Simulation summary

With r²SCAN+rVV10, we obtain for CrLi₂O₂F [P3̄m1, no. 164] (remark: not the ground state) a maximum local spin moment of 2.574 Bohr magnetons.

With HSE06, we obtain for FeTlBr₃ [Pnma, no. 62] a maximum local spin moment of 3.645 Bohr magnetons.

With r²SCAN, we obtain for neutral V_O (site 2 of 3) in double perovskite ReLa₂LiO₆ (40 atoms per supercell) a maximum local spin moment of 1.521 Bohr magnetons.

Calculations on CrRbCl₃ [C2/c, no. 15] with HSE06 (remark: not the ground state) yield a maximum local spin moment of 3.603 Bohr magnetons.

Calculations on GdSbO₄ [P2/c, no. 13] with optB86b-vdW+U+SOC yield a maximum local spin moment of 6.800 Bohr magnetons and a maximum magnitude of the site-projected orbital moment of 0.008 Bohr magnetons.

Calculations on Au substituting for Pd (site 2 of 4) in YV2Pd9 [P4/mmm] (1 in 18) with r²SCAN yield a maximum local spin moment of 1.672 Bohr magnetons.

Calculations on MnNiF6 [R-3] with MVS yield a maximum local spin moment of 3.040 Bohr magnetons.

With r²SCAN, we obtain for Ag_Cd (next to 4 S) in Cd₃Mg₂S₄Te [I4̄m2, no. 119] (on 1 of 15 sublattice sites) a maximum local spin moment of 0.129 Bohr magnetons.

Calculations on a 2D form of Pd₂MnO₆ [P3̄1m, no. 162] (number of layers: 2) with OFR2 yield a maximum local spin moment of 2.727 Bohr magnetons.

With r²SCAN+rVV10, we obtain for a (001)-oriented cotunnite-type MnF₂ surface [Pnma, no. 62] (d_slab = 6.9 Å) (remark: not the ground state) a maximum local spin moment of 4.412 Bohr magnetons.

With HSE06+D3(BJ), we obtain for a 2D form of Rh₂BaF₁₂ [P1̄, no. 2] (1-layer) a maximum local spin moment of 1.138 Bohr magnetons.

With r²SCAN, we obtain for Ag_Ir (site 1 of 2) in CoIr₂Ru [I4̄m2, no. 119] (on 1 of 16 sublattice sites) (remark: doubtful) a maximum local spin moment of 1.901 Bohr magnetons.

Calculations on a 2D form of CrSb₃S₈ [R3̄m, no. 166] (1-layer) with HSE03 yield a maximum local spin moment of 2.846 Bohr magnetons.

With r²SCAN, we obtain for MgAg2MnO4 [P2/m] a maximum local spin moment of 2.894 Bohr magnetons.

With PBEsol, we obtain for Pu₂O₂S [P3̄m1, no. 164] a maximum local spin moment of 4.201 Bohr magnetons.

With r²SCAN, we obtain for perovskite FeNaF₃ a maximum local spin moment of 3.553 Bohr magnetons. Measurements on it find an ordered moment of 4.246 μB (for Fe, 2 K, neutron powder diffraction).

Calculations on Cu₃CaO₄ [Cmmm, no. 65] with r²SCAN yield a maximum local spin moment of 0.573 Bohr magnetons.

Calculations on a (111)-oriented MnCs₂Br₆ surface [Fm3̄m, no. 225] (d_slab = 12.2 Å) with HISS yield a maximum local spin moment of 3.776 Bohr magnetons.

With HISS, we obtain for Ni₂MgO₄ [C2/m, no. 12] a maximum local spin moment of 0.914 Bohr magnetons.

With HSE06, we obtain for CoI₂O₆ [P2₁, no. 4] a maximum local spin moment of 2.711 Bohr magnetons.

With HSE06, we obtain for Gd3GaO [C222] a maximum local spin moment of 7.090 Bohr magnetons.

With HSE06, we obtain for CoMg₂As₂O₈ [P1̄, no. 2] a maximum local spin moment of 2.717 Bohr magnetons.

Calculations on a (100)-oriented AmOCl surface [P4/nmm, no. 129] (d_slab = 3.9 Å) with PBEsol+U (remark: doubtful: the result may have an error that comes from the set-up or the analysis) yield a maximum local spin moment of 5.198 Bohr magnetons.

Calculations on a (001)-oriented Ni₄Co₄Fe surface [I4/mmm, no. 139] (d_slab = 3.5 Å) with r²SCAN yield a maximum local spin moment of 3.291 Bohr magnetons.